Simulation summary

Task: estimate the DFT-PBEsol result for Co₂P (Fm3̄m, No. 225).
Answer: V/N 11.1 A^3/atom
Experimentally, Co2P (Pnma) has a volume of 10.92 Å³/atom (diffraction).